optB88-vdW gives ZrTi5Ga2O2 (Amm2) (remark: doubtful: it includes the strain energy of another functional's geometry) a formation energy of -1.45 eV per atom.
SCAN predicts that PdAuAg2Sn6 (P2) (remark: doubtful: it includes the strain energy of another functional's geometry) has a formation energy of -0.03 eV per atom.
DFT-r2SCAN predicts that Ga4AlBAs4Sb2 (Cm) has a formation energy of -0.26 eV per atom.
PET-MAD-S 1.6+D3(BJ) (machine-learned potential) gives CsNa2AsSe4 (I-42m) a formation energy of -0.90 eV per atom.
DFT-PBEsol predicts that BaPt2P (I4_1/amd) has a formation energy of -0.88 eV per atom.
DFT-PBEsol gives Sr3Al2In4 (C2/m) a formation energy of -0.39 eV per atom.
vdW-DF-C09 predicts that La2Ir (R-3m) (remark: doubtful: it includes the strain energy of another functional's geometry) has a formation energy of -0.47 eV per atom.
revTPSS gives NbCoNiAl (F-43m) (remark: doubtful: the cell isn't fully relaxed) a formation energy of -0.40 eV per atom.
MS0 predicts that TaNbC2 (P-6m2) has a formation energy of -0.40 eV per atom.
DFT-PBEsol gives PdNiIn4 (P4/mmm) a formation energy of -0.28 eV per atom.
DFT-HSE06 gives ZnAl2GeO6 (R3) a formation energy of -2.41 eV per atom.
DFT-r2SCAN predicts that LaAuTe2 (Pnnm) has a formation energy of -1.15 eV per atom.
DFT-r2SCAN gives KLi2AcBi2 (P-3m1) a formation energy of -0.87 eV per atom.
PET-OMat-S (machine-learned potential) predicts that TiMoNiAl5 (P2) has a formation energy of -0.33 eV per atom.
SevenNet-0+D3(BJ) (machine-learned potential) predicts that InSeF (C2/m) has a formation energy of -1.43 eV per atom.
r2SCAN+D3(BJ) gives C18H16Cl2N4O2S2 (P-1) a formation energy of -0.20 eV per atom.
MACE-MPA-0 (machine-learned potential) gives Pd3InSn2 (P6/mmm) a formation energy of -0.48 eV per atom.
DFT-PBEsol gives Ca3Zn2Ga (P-3m1) a formation energy of -0.30 eV per atom.
PET-OMat-S (machine-learned potential) gives AlB2-type WB2 a formation energy of -0.06 eV per atom.
MACE-MPA-0+D3(BJ) (machine-learned potential) predicts that SbSeI (P6_3mc) has a formation energy of -0.48 eV per atom. In the lab, SbSeI (Pnma) shows a formation enthalpy of -77.31 kJ/mol (powder, 298 K, electromotive force).
DFT-PBEsol predicts that Cu4Fe3Ni (P-4m2) (remark: doubtful) has a formation energy of 0.12 eV per atom.
DFT-HSE06 predicts that Hf2Ni2Au (P4/mbm) (remark: doubtful: it includes the strain energy of another functional's geometry) has a formation energy of -0.57 eV per atom.
DFT-r2SCAN gives Nb4Cu3Rh (Pmmm) a formation energy of -0.07 eV per atom.
DFT-PBEsol predicts that K2TeBr4I2 (C2/m) has a formation energy of -1.10 eV per atom.
PBEsol+D3(BJ) predicts that C24H15AsF6O8S8 (P-1) (remark: doubtful: it includes the strain energy of another functional's geometry) has a formation energy of -0.43 eV per atom.
SCAN predicts that PbWS2Se2 (P-3m1) (remark: doubtful: it includes the strain energy of another functional's geometry) has a formation energy of -0.04 eV per atom.
rVV10 gives VPt2S6 (R-3) (FM ordering) a formation energy of -0.56 eV per atom.
BEEF-vdW gives C10H8Br2F2Sb2Ni (P-1) (remark: doubtful: it includes the strain energy of another functional's geometry) a formation energy of -0.06 eV per atom.
r2SCAN+rVV10 predicts that Pb4HgSeTe4 (I4mm) has a formation energy of -0.40 eV per atom.
SCAN gives MgAu2SnS4 (P-42m) a formation energy of -0.47 eV per atom.
PET-OMat-S (machine-learned potential) gives VSn3Se8 (P-3m1) (remark: doubtful: it includes the strain energy of another functional's geometry) a formation energy of -0.37 eV per atom.
DFT-r2SCAN gives MnFe4Pt3Ni4 (Pmmm) a formation energy of -0.26 eV per atom.